First-principles data

According to DFT-PBEsol, tetragonal CsAgCl2 has a lattice parameter a of 4.966 Å, a cell length c of 9.733 Å, a mass per unit volume of 4.312 g/cm3, an average nearest-neighbour interatomic distance of 2.757 Å and an Ag–neighbour distance averaged over the 5 closest atoms of 2.631 Å.
According to DFT-PBE, a (010) film of InI (about 12 Å thick, with K for the outermost In) has an E_vac − E_CBM of 2.4 eV.
At the rev-vdW-DF2 level, a sheet of Fe2PCl in P4mm (1 layer) shows a cleavage energy E_cl of 0.4 J m⁻².
According to HSE06@PBE, RbLaS2 in R-3m has a calculated largest eigenvalue gap in the neighborhood of the Fermi level of 3.990 eV and a calculated energy gap between occupied and unoccupied states of 3.990 eV. As measured, RbLaS2 (R-3m) has a band gap of 3.84 eV (doped, band edge in photoluminescence excitation).
According to HSE06@PBE, baddeleyite-type hafnium dioxide has a calculated largest eigenvalue gap in the neighborhood of the Fermi level of 5.856 eV and a calculated energy gap between occupied and unoccupied states of 5.856 eV. In experiments on it, the band gap is 6.0 eV (monoclinic, approximate).
According to DFT-PBEsol, the (110) surface of Sr2InPO6 in Fm-3m (8.2 Å film) has an E_vac − E_CBM of 5.0 eV.
According to DFT-PBE, InGaAl2O6 in R3 has a ΔH_f of -2.3 eV per atom.
At the PBE+D4 level, Ga4Se3S3 in P1 shows a m_h* (harmonic average over directions) of 0.405 m₀.
At the DFT-r2SCAN level, GaAl4P4As (11-20) in R3m (7.8 Å thick layer) shows a surface energy of 1.0 J m⁻².
According to DFT-PBEsol, cubic zirconium oxide sulfide has a lattice parameter a of 5.675 Å, a mass per unit volume of 5.061 g/cm3, an average nearest-neighbour interatomic distance of 2.240 Å and a shortest interatomic contact of 2.071 Å. When it is measured, a = 5.7 Å (cubic) and the density is 4.87 g/cm³ (cubic).
At the DFT (LDA) level, a neutral Sc vacancy in ScTaB4 in Pmmm (24-atom cell) shows a density of states within about 0.4 eV of the Fermi energy of 0.174 states/eV per atom.
According to DFT-PBEsol, YLu3O6 in Cm has a calculated VBM–CBM gap of 4.0 eV.
According to DFT-PBE, CsKTe3 (110) in Cmc21 (6.9 Å thick layer) has a calculated VBM–CBM gap of 1.1 eV.
According to DFT (LDA), ScIn3O6 in R3 (remark: doubtful: it includes the strain energy of another functional's geometry) has a ΔH_f of -2.4 eV per atom.
At the PET-OMAD-S (machine-learned potential) level, a neutral carbon monovacancy (V_C) in Si7C in P-43m (Si-rich limit, 32-atom supercell) shows a ΔE_f of 2.9 eV.
According to DFT-PBE, Ba2LaNbO6 in C2/m has an average volume per atom of 17 A^3/atom. As measured, Ba2LaNbO6 (C2/m) has a volume of 15.61 Å³/atom (300 K, diffraction).
At the DFT-HSE06 level, an atomically thin sheet of ZrSnS2Se2 in Pm (N = 2 layers) shows a calculated VBM–CBM gap of 0.2 eV.
At the DFT-PBE level, TiMoN2 in P-3m1 shows a bulk modulus of 312 GPa.
At the DFT-PBE level, yttrium replacing hafnium (Y_Hf) in ordered Hf0.2Zr0.8O2 in I4/m (1 in every 4 substituted) (remark: doubtful) shows a substitution energy E_sub of 1.8 eV.
At the HSE06@PBE level, β-trisilicon tetranitride (0001) (4.4 Å thick layer) shows a calculated VBM–CBM gap of 2.6 eV. Experiment gives bulk Si3N4 (amorphous) a band gap of 5.0 eV (approximate value).
At the DFT-r2SCAN level, ZrTa2C3 in P-3m1 shows a ΔH_f of -0.9 eV per atom.
According to PBE+D3(BJ), an atomically thin sheet of BiBr3 (bismuth tribromide) in P-31m (1 layer thick) has a CBM effective mass of 0.50 m₀.
At the DFT-PBE level, chalcopyrite magnesium silicon arsenide shows a calculated VBM–CBM gap of 1.3 eV. When it is measured, the band gap is 1.83 eV.
According to DFT-PBE, ordered Mg0.5Hg0.5S (11-20) in R3m (6.2 Å thick layer) has a calculated VBM–CBM gap of 1.7 eV.
At the DFT-r2SCAN level, Al2Ga6Te3Se3S2 in Pm shows a m_h* (harmonic average over directions) of 0.380 m₀.
At the r2SCAN+D3(BJ) level, chalcopyrite copper indium selenide (110) in I-42d (10.2 Å thick layer) shows an E_vac − E_CBM of 4.3 eV. Experiment gives CuInSe2 (chalcopyrite, I-42d) an electron affinity of 4.26 eV.
According to DFT-r2SCAN, the (11-20) surface of Al2PAs in P3m1 (11.9 Å film) (remark: doubtful: it includes the strain energy of another functional's geometry) has a surface energy of 0.8 J m⁻².
According to DFT-PBE, Sc substituting for Hf in rock-salt HfC in Fm-3m (1 in 16) has a density of states within about 0.4 eV of the Fermi energy of 0.147 states/eV per atom.
According to SevenNet-0 (machine-learned potential), Zn3Sb2P4 in P-43m has an average volume per atom of 23 A^3/atom.
At the DFT-PBE level, a neutral carbon monovacancy (V_C) in ScNbInC in P-6m2 (periodic cell with 32 atoms) shows a density of states within about 0.4 eV of the Fermi energy of 0.474 states/eV per atom.
At the PET-MAD-S 1.6 (machine-learned potential) level, indium replacing tin (In_Sn) (site 1 of 2) in Ag5HgSn2 in Pm (1 in every 8 substituted) shows a substitution energy E_sub of -0.3 eV.
According to PET-OMat-S (machine-learned potential), Cd2HgSe2S in P3m1 has an average volume per atom of 29 A^3/atom.